First-principles data

Compound, Symmetry, System, Functional, V/N [Å³/atom], measured
C2H5NO2, "P2_1, monoclinic", at 4 GPa, HSE06+D3, 7, "C2H5NO2 (P21) at ambient pressure: volume 7.89 Å³/atom (290 K, diffraction)"
TaNi7, "P-6m2, hexagonal", -, DFT-PBEsol, 11, -